{"formula": "WSSe", "case": "free-standing 2D crystal, uniaxial strain ε_yy = +2%, y in-plane and ⊥ shortest lattice vector", "xc": "GFN1-xTB (tight binding)", "wavenumber of the lowest-lying optical phonon at the Brillouin zone centre (negative if imaginary) [cm⁻¹]": 96.06}
{"formula": "KLaTiO₄", "sg": "I4mm, #107", "xc": "SevenNet-l3i5 (machine-learned potential)", "V/N [A^3/atom]": 13.9, "experimental value": "KLaTiO4 (P4/nmm): volume = 14.20 Å³/atom (298 K, diffraction)"}
{"formula": "Pt₂GeSi", "sg": "P2₁, #4", "xc": "PET-OMat-S (machine-learned potential)", "bulk modulus B [GPa]": 112}
{"formula": "spinel cobalt rhodite", "case": "+2% equibiaxial strain in (001), other strain components zero", "xc": "DFT-r2SCAN", "mean nearest-neighbour (NN) spacing [Å]": 2.029, "shortest center-to-vertex distance in the O coordination polyhedron [Å]": 2.014, "first-shell O bond distance (max.) [Å]": 2.075}
{"formula": "TaNbSb2", "sg": "Pc", "xc": "DFT-PBEsol", "formation enthalpy [eV atom⁻¹]": -0.11}
{"formula": "Al₄AsPS₃", "sg": "P6̄m2, #187", "xc": "DFT-r2SCAN", "electronic DOS in a window of about ±0.2 eV centered on the Fermi energy [states/eV per atom]": 0.107}
{"formula": "CoCuSn₂", "sg": "P3̄m1, #164", "case": "ε_biax = -1% in the (112̄0) plane", "xc": "DFT-PBEsol", "V/N [A^3/atom]": 17.1}
{"formula": "Zn2SSe", "sg": "P-4m2", "case": "+3% biaxial strain in the (100) plane", "xc": "Stillinger-Weber (force field)", "strain-induced change in total energy [meV atom⁻¹]": 15.00, "average in-plane stress (σ_xx + σ_yy)/2 (tensile > 0) [GPa]": 3.688}